First-principles data

[B3LYP] fluorite-type SiO2 in #225: calculated Eg (direct) = 4.035 eV; vs lab value: SiO2 (P42/mnm): optical gap 8.75 eV (single crystal, 290 K, optical absorption threshold)